Task: estimate the SevenNet-l3i5 (machine-learned potential) result for trigonal Te in P3221 (-0.8% uniaxial strain along [1-100]).
Answer: mean atomic volume 35.3 Å^3/atom
Measurements on unstrained Te (P3121) find a volume of 33.99 Å³/atom (diffraction).

Task: estimate the SevenNet-l3i5 (machine-learned potential) result for Li2TaNbO6 in R-3 (+1% biaxial strain in the (0001) plane).
Answer: strain energy E_s 1.533 meV per atom and mean in-plane stress σ_∥ (positive = tensile) 2.203 GPa